Computed values

WC predicts that Zn2Ge (Fm-3m) (at the lattice parameters of Zn2Si) has a lowest optical phonon at the zone centre (negative if imaginary) of 181.6 cm⁻¹.
GGA-PBEsol predicts that LaZnSi (P63/mmc) (remark: without LO-TO splitting) has a highest zone-center phonon frequency of 331 cm-1.
MACE-MPA-0 (machine-learned potential) gives MgMnPt2 (Cmmm) a highest zone-centre vibration of the computed cell of 301.0 cm⁻¹.
r2SCAN+rVV10 predicts that r-boron nitride (R3m) (ε_[11-20] = +3%, uniaxial) has a lowest optical phonon at the zone centre (negative if imaginary) of 764.9 cm⁻¹.
rVV10 gives tin(IV) selenide (R-3m) a volume of 27.6 Å³/atom. In experiments on SnSe2 (P-3m1), the volume is 25.64 Å³/atom (diffraction).
HSE predicts that AlNb2Mo3 (Cmmm) has a calculated band gap of 0.00 eV.
GGA-PBEsol gives V4C2AsSe (P-6m2) a lowest optical phonon at the zone centre (negative if imaginary) of 124.3 cm⁻¹, a resistivity from phonons at 300 K (in the basal plane) of 37.45 μΩ cm, a resistivity from phonons at 300 K (along c) of 33.63 μΩ cm, an electron-phonon coupling constant λ of 0.554 and an electrons' mean free path at 300 K of 3.442 nm.
HSE gives In2P2S2Te5Se (P1) (+1% uniaxial strain along [010]) a calculated band gap of 1.44 eV.
PBEsol on HSE06 bands + SOC gives KTlS2 (P-6m2) an electron mobility at 300 K (mean over directions) of 54.55 cm²/(V s), an electron mobility at 300 K (in the basal plane) of 52.88 cm²/(V s) and an electron mobility at 300 K (along c) of 57.88 cm²/(V s).
r2SCAN+D4 gives post-perovskite magnesium metasilicate (uniaxial ε_[010] = +2%, ε_⊥ = 0) (remark: without LO-TO splitting) a highest zone-center phonon frequency of 825 cm-1. When unstrained MgSiO3 (R-3) is measured, the highest zone-centre phonon is 802 cm⁻¹ (powder, 293 K, Raman spectroscopy).
GGA-PBEsol gives lithium metaaluminate (I-42d) (at the lattice parameters of LiGaO2) (remark: without LO-TO splitting) a highest zone-center phonon frequency of 722 cm-1.
r2SCAN+SOC gives TaRu2Ge (Fm-3m) a volume of 14.6 Å³/atom.
rSCAN predicts that Zr2CO (Pmma) (at the lattice parameters of Zr2CN) has a density of states within about 0.2 eV of the Fermi level of 0.246 states/eV per atom.
MACE-MPA-0 (machine-learned potential) predicts that BaSr2NiSi2O8 (P-3m1) has a lowest optical phonon at the zone centre (negative if imaginary) of -51.67 cm⁻¹.
LDA predicts that Zr6N (P-31m) has a density of states within about 0.2 eV of the Fermi level of 0.912 states/eV per atom.
GGA-PBEsol gives La4GaPS2 (P2/m) a calculated band gap of 0.00 eV.
r²SCAN gives Tl2PbCl6 (P-3m1) a volume of 29.2 Å³/atom.
GGA-PBEsol predicts that Hg3Mg3S5Te (P3m1) has a shear modulus (Hill average) of 14.77 GPa, a Young's modulus (Hill average) of 40.58 GPa, an elastic constant C11 of 76.85 GPa, an elastic constant C12 of 48.33 GPa, an elastic constant C13 of 38.15 GPa and an elastic constant C33 of 79.48 GPa.
HSE gives BeHgCdO3 (Imm2) a volume of 12.6 Å³/atom.
r²SCAN gives K2PBr5 (I4mm) a mean electron effective mass of 0.58 m_e.
PET-MAD-S 1.6 (machine-learned potential) predicts that Cu2HgPbS2Te2 (Fmm2) has a lowest optical phonon at the zone centre (negative if imaginary) of 35.59 cm⁻¹.
GGA-PBEsol gives Zr3Al3Si2C4 (P-3m1) a bulk modulus of 152 GPa.
r2SCAN+D3(BJ) predicts that HfZrTiTe6 (P312) has a volume of 29.5 Å³/atom.
GGA-PBEsol predicts that IrIn6 (P4/mmm) ((110) plane strained biaxially by -3%) (remark: without LO-TO splitting) has a highest zone-center phonon frequency of 173 cm-1.
HSE03 gives fluorite-type cobalt disilicide (Fm-3m) (under +4.5% shear between [110] and [001]) a lowest optical phonon at the zone centre (negative if imaginary) of 325.0 cm⁻¹.
MACE-MPA-0+D3(BJ) (machine-learned potential) predicts that ordered CdGe0.5Si0.5N2 (I-4) has a bulk modulus of 159 GPa.
r²SCAN predicts that ordered RbLi2P0.5Sb0.5 (Pmm2) (at the lattice parameters of Cs2Li4PSb) has a lowest optical phonon at the zone centre (negative if imaginary) of 31.90 cm⁻¹.
PET-OMAD-S (machine-learned potential) gives L12 LaPb3 (Pm-3m) a shear modulus (Hill average) of 8.71 GPa, a Young's modulus (Hill average) of 24.53 GPa, an elastic constant C11 of 47.95 GPa, an elastic constant C12 of 42.83 GPa, an elastic constant C44 of 18.48 GPa and a Poisson's ratio (Hill average) of 0.408.
r2SCANh predicts that aluminium monotelluride (R-3m) has a calculated band gap of 1.70 eV.
PET-OMat-S (machine-learned potential) gives CrAg3Te4 (P-43m) (remark: without LO-TO splitting) a highest zone-center phonon frequency of 225 cm-1.
HSE gives Cr8MgGa (P-1) a calculated band gap of 0.00 eV.
LDA gives Au7Si (Fm-3m) a density of states within about 0.2 eV of the Fermi level of 0.298 states/eV per atom.